Calculations on Mo3S4Se2 (space group Cm) (+1.5% equibiaxial strain in (001)) with r²SCAN+D3(BJ) yield an average volume per atom of 19.0 Å3/atom.
Calculations on Nb2WCo4Ag (space group Pmmm) (-1.5% [100] uniaxial strain) with PET-OMat-S (machine-learned potential) yield an average volume per atom of 13.8 Å3/atom.
With PET-OMat-S (machine-learned potential), we obtain for BaRh3Zn2 (space group P6/mmm) (-3.6% biaxial strain in the (0001) plane) an average volume per atom of 17.8 Å3/atom.
With DFT-PBEsol, we obtain for Mn3AsCl2Br (space group Pm) (-1.5% biaxial strain in the (010) plane) an average volume per atom of 26.8 Å3/atom.
With AM05, we obtain for AuPd2NiSn2 (space group P3m1) an average volume per atom of 16.2 Å3/atom.
With DFT-r2SCAN, we obtain for TiPt3Al5 (space group Imm2) an average volume per atom of 17.4 Å3/atom.
With DFT-HSE06, we obtain for zinc-blende BeS (space group F-43m) (-1.5% biaxial strain in the (111) plane) an average volume per atom of 13.9 Å3/atom.
Calculations on InSn2 (space group I4/mmm) with DFT-r2SCAN yield an average volume per atom of 27.1 Å3/atom.
Calculations on Ir7Sn (space group Fm-3m) with revTPSS yield an average volume per atom of 14.6 Å3/atom.
With DFT-HSE06, we obtain for MgZn3Se4 (space group P-4m2) an average volume per atom of 23.9 Å3/atom.
With PET-OMAD-S+D3(BJ) (machine-learned potential), we obtain for In2Al5GaTe4S4 (space group Cm) (+3.6% biaxial strain in the (100) plane) an average volume per atom of 25.3 Å3/atom.
Calculations on BiSbS3 (space group C2/m) with rev-vdW-DF2 yield an average volume per atom of 24.9 Å3/atom.
Calculations on RuRh3Co2 (space group P3m1) with DFT-r2SCAN yield an average volume per atom of 13.0 Å3/atom.
With PET-OMat-S (machine-learned potential), we obtain for ordered Mg0.5Hg0.5SiP2 (space group I-4) an average volume per atom of 21.4 Å3/atom.
Calculations on ordered CdS0.2Se0.2Te0.6 (space group Cm) (+4.5% equibiaxial strain in (001)) with Stillinger-Weber (force field) yield an average volume per atom of 32.1 Å3/atom.
With LAK, we obtain for SnO2 (space group Fd-3m) an average volume per atom of 15.0 Å3/atom. In the lab, SnO2 (P42/mnm) shows a volume of 11.97 Å³/atom (diffraction).